1. rhombohedral scandium oxide (ScO) in #166: DFT (PBEsol) cell volume per atom 14 Å³/atom
2. rhombohedral vanadium silver sulfide (V3AgS6) in #148: PET-OMat-S (machine-learned potential) cell volume per atom 18 Å³/atom
3. monoclinic niobium vanadium oxide (NbV3O10) in #6: r2SCAN+D3(BJ) cell volume per atom 11 Å³/atom
4. orthorhombic lithium oxide (LiO2) in #61: r2SCAN meta-GGA cell volume per atom 9 Å³/atom; vs experiment: LiO2 (Fm-3m): volume = 8.59 Å³/atom (diffraction)